compound & method & a [Å] & c [Å] & density [g/cm³] & mean nearest-neighbour distance [Å] & shortest bond length from Sb to its first coordination sphere [Å] & longest Sb bond length in the first coordination shell [Å] & experiment \\
\hline
tetradymite-type Sb$_2$SeTe$_2$ & r2SCAN+D3(BJ) & 4.196 & 30.39 & 6.211 & 2.982 & 2.976 & 3.007 & a = 4.178, c = 29.896 Å (rhombohedral tetradymite, 300 K, hexagonal setting, powder XRD) \\